Simulation summary

monoclinic HfPtSe$_4$ (P2/m, no. 10) by MACE-MPA-0+D3(BJ) (machine-learned potential) → average volume per atom 23 Å3/atom
tetragonal SrCaO$_2$ (P4/mmm, no. 123) by MACE-MPA-0 (machine-learned potential) → average volume per atom 16 Å3/atom
In2TeS (Ima2), +2% uniaxial strain along [100] by MACE-MPA-0 (machine-learned potential) (remark: doubtful: it relaxed to a cell whose proportions differ from the given one's by over 8%) → average volume per atom 32 Å3/atom
orthorhombic ZrTiSi$_2$ (Pmmm, no. 47) by MACE-MPA-0 (machine-learned potential) → G$_H$ 40.44 GPa, Hill-averaged Young's modulus 108.7 GPa, Poisson's ratio from the Hill-averaged bulk and shear moduli 0.343, polycrystalline longitudinal elastic wave velocity v$_l$ 5.883 km s⁻¹, transverse acoustic velocity v$_T$ in polycrystalline form 2.873 km s⁻¹, Debye temperature derived from elastic moduli 377.1 K
zinc telluride, -1% equibiaxial strain in (001) by bond-order (force field) → E$_{strain}$ 1.185 meV atom⁻¹, average of the two in-plane principal stresses (tension taken as positive) -0.704 GPa
ZnHg3S4 (Cm) by Stillinger-Weber (force field) → lowest optical phonon frequency at Γ (imaginary shown as negative) 54.56 cm⁻¹
monoclinic PtAgCu$_4$ (Pm, no. 6), +1% equibiaxial strain in (001) by MACE-MPA-0 (machine-learned potential) → E$_{strain}$ 2.055 meV atom⁻¹, average of the two in-plane principal stresses (tension taken as positive) 2.349 GPa
trigonal Pb$_2$Bi$_2$Te$_5$ (P$\bar{3}$m1, no. 164) by rVV10 → enthalpy of formation -0.2 eV atom⁻¹; vs expt.: formation enthalpy = -225 kJ/mol
cubic LiAgO (F$\bar{4}$3m, no. 216) by DFT (PBE) → average volume per atom 13 Å3/atom
trigonal InGaN$_2$ (P3m1, no. 156) by PET-OMat-S (machine-learned potential) → lowest optical phonon frequency at Γ (imaginary shown as negative) 111.0 cm⁻¹
Au3Ag3In2Sn (P3m1) by DFT (LDA) → DOS within ~0.2 eV of E$_F$ 0.359 states/eV per atom
tetragonal Hf$_2$AuCuSi$_4$ (P$\bar{4}$m2, no. 115) by DFT (PBEsol) → DOS within ~0.2 eV of E$_F$ 0.386 states/eV per atom
orthorhombic Ni$_2$PAs (Amm2, no. 38), ordering with Amm2 symmetry, 61% of pairs unlike by DFT (PBEsol) → DOS within ~0.4 eV of E$_F$ 0.529 states/eV per atom, total energy minus that of the Amm2 configuration in which 39% of pairs are unlike 17.86 meV atom⁻¹
tetragonal Ca$_2$AgInO$_4$ (P4/mmm, no. 123) by DFT (PBE) → electron band mass 0.34 m₀
Rb2Fe2Nb4O13 (C2/m) by PBE+U → net magnetization 0.4 μ_B/atom
tetragonal Bi$_4$As (I4/mmm, no. 139) by DFT (PBE) (remark: doubtful) → DOS within ~0.2 eV of E$_F$ 0.654 states/eV per atom
rhombohedral GeSi$_5$C$_5$Sn (R3, no. 146), -2% equibiaxial strain in (0001) by MS2 → average volume per atom 12 Å3/atom
rhombohedral BiRuLa$_2$O$_6$ (R3, no. 146), at p = 10 GPa by WC → DOS within ~0.2 eV of E$_F$ 0.339 states/eV per atom, spin polarization near the Fermi level -97.68 %, maximum local spin moment 0.591 μB
tetragonal La$_3$Si$_2$ (P4/mbm, no. 127), at p = 4 GPa by DFT (LDA) → volumetric strain -5.302 %
PbSiGe2 (Pm), P1 order with 67% unlike pairs by PET-OMat-S (machine-learned potential) → bulk elastic modulus 48 GPa
tetragonal Rb$_2$InAlSe$_4$ (I$\bar{4}$2m, no. 121) by HSE06@PBE → theoretical E$_g$ 3.1 eV
fluorite-type SnO2 (Fm-3m) by DFT (r2SCAN) → average volume per atom 11 Å3/atom; vs expt.: SnO2 (P42/mnm): volume = 11.97 Å³/atom (diffraction)
monoclinic La$_2$Lu$_2$N$_3$F$_3$ (Pm, no. 6), -2% equibiaxial strain in (001) by HSEsol → theoretical E$_g$ 2.2 eV
triclinic BaFe$_2$P$_3$ (P$\bar{1}$, no. 2) by DFT (PBE) → average volume per atom 20 Å3/atom
W2S3Se, sheet, +4% biaxial strain in its plane by DFT (PBEsol) (remark: doubtful) → ionisation energy 5.6 eV
Ru3AuAlB7 (Pm) by DFT (PBEsol) → a-axis lattice constant 4.027 angstrom, lattice parameter b 2.913 angstrom, c 10.30 angstrom, mass per unit volume 8.300 g cm⁻³, avg. NN distance r$_{NN}$ 1.989 angstrom, β (conventional cell) 94.04 deg
tetragonal Y$_2$CoGa$_8$ (P4/mmm, no. 123) by DFT (PBE) → enthalpy of formation -0.5 eV atom⁻¹
hexagonal MoSeTe (P$\bar{6}$m2, no. 187), +1.5% equibiaxial strain in (0001) by PET-OMat-S+D3(BJ) (machine-learned potential) → E$_{strain}$ 5.404 meV atom⁻¹, average of the two in-plane principal stresses (tension taken as positive) 2.561 GPa
trigonal GaB$_5$P$_6$ (P31m, no. 157) by DFT (PBE) (remark: without LO-TO splitting) → highest-frequency Γ mode without LO–TO splitting 782 cm⁻¹
orthorhombic Cs$_3$Ni$_2$O$_4$ (F222, no. 22) by PBE+U → enthalpy of formation -1.1 eV atom⁻¹
Fe3Co2Ni (P4/mmm), +3% uniaxial strain along [001], other dimensions held by DFT (LDA) → avg. NN distance r$_{NN}$ 2.412 angstrom, shortest bond length from Fe to its first coordination sphere 2.406 angstrom, distance from iron to the furthest atom in its first coordination sphere 2.810 angstrom
monoclinic BST 50/50 (Pm, no. 6) by LDA+U → theoretical E$_g$^dir 2.822 eV; vs expt.: BaSrTi2O6 (alloy, Pm-3m): smallest direct gap = 3.96 eV (film, optical transmittance)